First-principles data

[r2SCAN+U] CeUBr2Cl4 [#6]: V/N = 27.9 Å^3/atom
[DFT (r2SCAN)] Hf2Nb4C3As3 [#15]: V/N = 14.8 Å^3/atom
[r2SCAN+rVV10] Y8SnSb5 [I-4]: V/N = 27.8 Å^3/atom
[DFT (r2SCAN)] KCu2F5 [#15]: V/N = 14.0 Å^3/atom
[DFT (r2SCAN)] CaCr2Al20 [Fd-3m]: V/N = 16.2 Å^3/atom
[DFT (r2SCAN)] YCo2Zn4 [#139]: V/N = 14.7 Å^3/atom
[r2SCAN+rVV10] Hf4AsTe5 [#12]: V/N = 26.6 Å^3/atom
[DFT (r2SCAN)] Zr5AlPb3 [#193]: V/N = 22.3 Å^3/atom
[DFT (r2SCAN)] BaCu2Ge2O7 [Pnma]: V/N = 13.9 Å^3/atom; vs observed: volume = 13.83 Å³/atom (diffraction)
[r2SCAN+rVV10] C14H14Cu2I2N4 [#15]: V/N = 11.8 Å^3/atom
[DFT (r2SCAN)] Ti4Mn3Al [#123]: V/N = 14.2 Å^3/atom
[DFT (r2SCAN)] Sr4PdGa3 [#25]: V/N = 30.3 Å^3/atom
[r2SCAN+U] Cu6MgOF11 [P1]: V/N = 11.9 Å^3/atom
[DFT (r2SCAN)] Ba3Al [#62]: V/N = 51.3 Å^3/atom
[DFT (r2SCAN)] CaY2In [P4/mmm]: V/N = 29.7 Å^3/atom
[DFT (r2SCAN)] ErCoSn [#62]: V/N = 20.4 Å^3/atom; vs observed: volume = 19.81 Å³/atom (diffraction)